formula & space group & system & functional & remark & result & experiment \\
\hline
Sr$_2$Ag$_2$HfSe$_5$ & C2/m & - & Hartree-Fock & - & theoretical lowest direct bandgap 7.185 eV & - \\
Ba3In2As3P & C2 & at 1 GPa & HISS & - & theoretical lowest direct bandgap 1.798 eV & - \\
In$_4$GaP$_2$Sb$_3$ & R3m & - & PBE0-1/3 & - & theoretical lowest direct bandgap 1.048 eV & - \\
BeHgMg$_2$S$_4$ & R3m & - & evGW0@PBEsol & - & theoretical lowest direct bandgap 2.352 eV & - \\
Cu$_4$Zn$_2$Si$_2$Se$_5$S$_3$ & P1 & shear strain of +6.75% between the [001] and [100] directions & evGW0@PBEsol & - & theoretical lowest direct bandgap 1.760 eV & - \\
Cs$_2$YbCl$_4$ & I4/mmm & at a pressure of 3 GPa & HSE06 & - & theoretical lowest direct bandgap 2.985 eV & - \\
AlN & - & shear strain of +3.38% between the [0001] and [11-20] directions & B3LYP & - & theoretical lowest direct bandgap 6.165 eV & unstrained AlN (wurtzite, P63mc): band gap = 6.2 eV (300 K, direct) \\
CdIn2O4 & P-42m & - & LDA & - & theoretical lowest direct bandgap 0.687 eV & - \\
AgLiMgO$_2$ & C2/m & - & HSE06 & - & theoretical lowest direct bandgap 2.411 eV & - \\
Cu2SiO3 & Cmc21 & - & HSE06 & - & theoretical lowest direct bandgap 2.936 eV & - \\
CuAl$_3$P$_2$Se$_2$ & P-4m2 & keeping the CuGa$_3$P$_2$Se$_2$ lattice & r2SCAN & - & theoretical lowest direct bandgap 1.216 eV & - \\
Cu$_2$CdSiSeTe$_3$ & Cm & uniaxial strain ∥ [100]: -3% & HSE06 & - & theoretical lowest direct bandgap 1.288 eV; elastic strain energy 5.029 meV/atom; uniaxial stress (tension positive) -2.005 GPa & - \\
BeHgZnS$_3$ & Imm2 & -0.75% (100) biaxial strain & rMGGAC & - & theoretical lowest direct bandgap 2.309 eV & - \\
Si$_5$GeSn$_4$ & I-4m2 & at a pressure of 4 GPa & HSE06 & - & theoretical lowest direct bandgap 0.757 eV & - \\
Be$_2$SSe & I-42d & uniaxial strain ∥ [100]: +0.8% & HSE06 & - & theoretical lowest direct bandgap 3.683 eV & - \\
InAlS$_2$ & Cc & keeping the InAlSe$_2$ lattice & mBJ & - & theoretical lowest direct bandgap 1.954 eV & - \\
SnGeSeTe & R3m & - & TASK & - & theoretical lowest direct bandgap 0.957 eV & - \\
LiSr2AgAs2 & P-6m2 & - & HSE06 & - & theoretical lowest direct bandgap 0.977 eV; hole effective mass (harmonic mean over directions) 0.135 m_0 & - \\
LaNbS$_4$ & P2/c & - & HSE06 & - & theoretical lowest direct bandgap 1.909 eV & - \\
PbNb2O6 & C2/m & - & SOGGA & - & theoretical lowest direct bandgap 2.666 eV & - \\
BaSe3 & Pc & - & r²SCANh+SOC & doubtful: it relaxed to a cell whose proportions differ from the given one's by over 8% & theoretical lowest direct bandgap 1.481 eV & BaSe3 (P-421m): smallest direct gap = 1.7 eV (powder, optical absorption edge) \\
SnSiO$_4$ & Cmmm & +3% (010) biaxial strain & GLLB-SC & - & theoretical lowest direct bandgap 3.740 eV & - \\
AgNa$_2$BiBr$_6$ & R3 & - & DD-PBE0 & - & theoretical lowest direct bandgap 4.442 eV & - \\
CsCuS & Cmcm & - & HSE06 & - & theoretical lowest direct bandgap 2.696 eV & - \\